NbNiSi$_{3}$ (Cmmm), +0.8% [001] uniaxial strain by LDA => density of states within about 0.2 eV of the Fermi energy 0.502 states/eV per atom
Zr$_{2}$Br$_{5}$Cl (Amm2) by PBEsol (remark: doubtful: it includes the strain energy of another functional's geometry) => E$_{f}$ -1.64 eV per atom
strontium orthoplumbate (Cmce) by TM => m$_{e}$* 0.50 m₀
C$_{16}$H$_{12}$O$_{2}$Se$_{9}$ (P$\bar{1}$) by HSE06+D3(BJ) (remark: doubtful: it includes the strain energy of another functional's geometry) => E$_{f}$ 0.12 eV per atom
Mg2Ge2Sb3P (C2) by MACE-MPA-0 (machine-learned potential) (remark: without LO-TO splitting) => top zone-centre optical mode 338 cm^-1
iridium(IV) fluoride (Fdd2), pressure: 5 GPa by SCAN+rVV10 => maximum local spin moment 0.695 μ_B
GaIn$_{4}$AsSb$_{4}$ (Cm) by r²SCAN => V/N 32.5 Å3/atom
Fe$_{12}$Ga$_{2}$SiGe (I4/mmm), ferromagnetic configuration by optPBE-vdW (remark: doubtful: it includes the strain energy of another functional's geometry) => E$_{f}$ -0.12 eV per atom
D019 WCo$_{3}$ (P6$_{3}$/mmc) by r²SCAN (remark: doubtful) => V/N 11.4 Å3/atom; vs measured: volume 11.69 Å³/atom (diffraction)
aluminium monoselenide, atomically thin sheet, ε$_{biax}$ = +2% in plane by HSE06@PBE => computed smallest valence-to-conduction band gap at the same k-point 3.308 eV
Ag5Pt4Ni (Pmmm) by PBEsol => bulk modulus K 183 GPa
Zr2Pt6B (Fm-3m) by PBEsol => density of states within about 0.2 eV of the Fermi energy 1.112 states/eV per atom
diindium tritelluride (Fdd2) by r²SCAN => density of states within about 0.2 eV of the Fermi energy 0.159 states/eV per atom
CaZrSeO$_{6}$ (P312) by BEEF-vdW => bulk modulus K 94 GPa
Ir$_{3}$Ni (P4/mmm) by PET-OMat-S (machine-learned potential) => elastic tensor component C$_{44}$ 206.5 GPa, Poisson's ratio (Voigt–Reuss–Hill average) 0.259, aggregate compressional wave velocity V$_{P}$ 5.177 km/s, transverse acoustic velocity v$_{T}$ in polycrystalline form 2.952 km/s, elastic Debye temperature θ$_{D}$ 408.9 K
SrHOCl (P63mc) by HSE06 => V/N 18.8 Å3/atom
Ba$_{2}$IrNiO$_{6}$ (Fm$\bar{3}$m) by PBEsol+SOC => net spin moment 0.44 μ_B/atom
Ca$_{2}$CoPt$_{3}$ (C2/m) by r²SCAN => bulk modulus K 127 GPa
Na$_{4}$GaI$_{5}$ (C2/m) by r²SCAN => E$_{f}$ -1.36 eV per atom
BaAlO3 (Pm-3m) by MACE-MPA-0 (machine-learned potential) => bulk modulus K 144 GPa
1T-PtS2 (P-3m1), +1% biaxial strain in the (10-10) plane by rVV10 => V/N 19.2 Å3/atom; vs measured: unstrained PtS2 (P-3m1): volume 18.26 Å³/atom (diffraction)
Hf$_{3}$ZrO$_{8}$ (I$\bar{4}$2m), biaxially strained by -2% in the (001) plane by r²SCAN => V/N 10.8 Å3/atom
Tl2AlF6 (C2/m) by PBEsol => bulk modulus K 46 GPa
WMn2Ge (P4/mmm) by r²SCAN (remark: doubtful: two programs disagree under PBEsol) => index of refraction n for 589 nm light 4.902, optical extinction coefficient at a wavelength of 589 nm 4.201
Nb3Se (Pm-3n), on the lattice of Nb3Te by r²SCAN => average nearest-neighbour interatomic distance 2.712 angstrom, average Se-site bond length (12 nearest neighbors) 2.946 angstrom
V$_{3}$Se$_{4}$ (P$\bar{1}$), -0.75% [001] uniaxial strain by PET-OMat-S (machine-learned potential) => V/N 17.9 Å3/atom; vs measured: unstrained V3Se4 (C2/m): volume 18.24 Å³/atom (diffraction)
CoIrAl$_{2}$ (I4/mmm) by r²SCAN => E$_{f}$ -0.82 eV per atom
Ca2LuRuO6 (C2/m) by PBEsol+DMFT => largest persistent d-electron local moment in the paramagnet 2.385 μ_B, max. instantaneous d moment 2.692 μ_B
Sn3Ge2 (Cm) by LDA => density of states within about 0.2 eV of the Fermi energy 0.427 states/eV per atom
Mn2PdAl3 (P4/mmm), no spin by LDA => density of states within about 0.4 eV of the Fermi energy 1.068 states/eV per atom
W$_{2}$CoPt$_{9}$ (P4/mmm) by PBEsol => elastic tensor component C$_{13}$ 238.2 GPa, elastic tensor component C$_{33}$ 387.3 GPa, elastic tensor component C$_{44}$ 142.7 GPa, maximum local spin moment 1.868 μ_B, Poisson's ratio (Voigt–Reuss–Hill average) 0.329, aggregate compressional wave velocity V$_{P}$ 4.608 km/s
Zr$_{2}$Se$_{3}$Te (C2/m), +1% [010] uniaxial strain by HSE06+D3 => computed smallest valence-to-conduction band gap at the same k-point 0.679 eV, strain-induced change in total energy 1.288 meV per atom, σ (uniaxial, tension positive) 1.003 GPa